Computed values

When TiBiFe2O6 (titanium bismuth iron oxide) (#146) (-2.25% strain applied along the [0001] axis) is calculated with SevenNet-0 (machine-learned potential) (remark: not the ground state), the average volume per atom is 11.9 Å³ per atom.
When In2GaAlO6 (indium gallium aluminum oxide) (#187) (2 GPa) is calculated with DFT-LDA, the average volume per atom is 10.8 Å³ per atom.
When FeCoB2 (Pmc21) (+0.8% uniaxial strain along [001]) is calculated with MACE-MPA-0 (machine-learned potential), the average volume per atom is 7.8 Å³ per atom.
We ran DFT-LDA on Cu3OS5Zn3 (#156) and found that its average volume per atom is 16.0 Å³ per atom.
When ordered WS1.25Se0.75 (#6) (Pm ordered phase, 25% dissimilar pairs) is calculated with MACE-MPA-0+D3(BJ) (machine-learned potential), the average volume per atom is 18.7 Å³ per atom.
When BaCaSn2O6 (barium calcium tin oxide) (#123) is calculated with DFT (PBE), the average volume per atom is 14.0 Å³ per atom.
We ran SevenNet-0 (machine-learned potential) on ordered Sn0.6Si0.4 (#8) and found that its average volume per atom is 29.2 Å³ per atom.
We ran DFT (PBEsol) on Fe (Fm-3m) (+1.6% biaxial strain in the (001) plane) (remark: doubtful) and found that its average volume per atom is 10.0 Å³ per atom. Experimentally, unstrained Fe (Im-3m) has a volume of 11.78 Å³/atom (diffraction).
When Mg2O6SiTi (#146) is calculated with DFT (PBE), the average volume per atom is 9.9 Å³ per atom.
We ran DFT (PBE) on O6SbTaZn (#216) and found that its average volume per atom is 13.6 Å³ per atom.
When CoNiSn2 (P-3m1) is calculated with DFT (PBE), the average volume per atom is 17.8 Å³ per atom.
When B2 ScRu (Pm-3m) is calculated with r2SCAN meta-GGA, the average volume per atom is 16.4 Å³ per atom. Measurements on it find a volume of 16.43 Å³/atom (diffraction).